Simulation summary

1. monoclinic AgHgPS₂O₂ (C2): GGA-PBEsol volume per atom 19.3 Å3/atom
2. MnP-type palladium monogermanide (Pnma), -1.2% biaxial strain parallel to (001): SevenNet-0 (machine-learned potential) volume per atom 16.5 Å3/atom [experiment: unstrained PdGe (Pnma): volume = 15.75 Å³/atom (diffraction)]
3. tetragonal Ce₂PdIn₈ (P4/mmm), [100] axis strained uniaxially by -3%: PET-OMat-S (machine-learned potential) volume per atom 24.8 Å3/atom
4. rhombohedral BaB₂PbO₆ (R-3): r2SCAN meta-GGA volume per atom 13.7 Å3/atom
5. Mn3Cu2IrSi6 (C2/m): r2SCAN meta-GGA volume per atom 11.5 Å3/atom
6. rhombohedral HfW₂C₂ (R-3m): r2SCAN meta-GGA volume per atom 12.3 Å3/atom
7. orthorhombic V₂FeIr₃ (Cmmm): PET-OMat-S (machine-learned potential) volume per atom 13.4 Å3/atom
8. hexagonal Na₃Ba₃As₂Bi (P-62m): GGA-PBEsol volume per atom 31.4 Å3/atom
9. orthorhombic NiPdZn₁₀ (Imm2), [010] axis strained uniaxially by +2.25%: r2SCAN meta-GGA volume per atom 13.6 Å3/atom
10. monoclinic C₇F₅N (Pc): r²SCAN+D3(BJ) volume per atom 12.6 Å3/atom [experiment: C7F5N (Cmce): volume = 12.91 Å³/atom (180 K, diffraction)]
11. Sr3RhC3P2N (Pm): HSE06 hybrid DFT volume per atom 21.6 Å3/atom
12. tetragonal HfSiTe (hafnium silicon telluride) (P4/nmm): r2SCAN meta-GGA volume per atom 22.8 Å3/atom [experiment: volume = 21.84 Å³/atom (diffraction)]